C6H16O4SSn (P-1): theory against experiment

Volume: calculated: r2SCAN+rVV10 9.28 Å³/atom | expt.: 9.75 Å³/atom (150 K, diffraction)